DFT results

KSb2Se4 (P-1) by r²SCAN+rVV10 → cell volume per atom 29.1 Å^3/atom
ScSi₃ (Pm3̄m) by PBE → cell volume per atom 15.6 Å^3/atom
delta-LiV₂O₅ by r²SCAN → cell volume per atom 12.4 Å^3/atom [experiment: volume 12.53 Å³/atom (diffraction)]
VIBr2 (Cmcm) by r²SCAN+rVV10 → cell volume per atom 30.7 Å^3/atom
Li₂SiH₆ (P4₂/mnm) by r²SCAN → cell volume per atom 8.0 Å^3/atom
AgHgTeI (Pmma) by r²SCAN+rVV10 → cell volume per atom 33.7 Å^3/atom
RbKVO₃ (Cmcm) by r²SCAN → cell volume per atom 17.1 Å^3/atom
BaFeO₂ (C2/c) by r²SCAN+U → cell volume per atom 16.6 Å^3/atom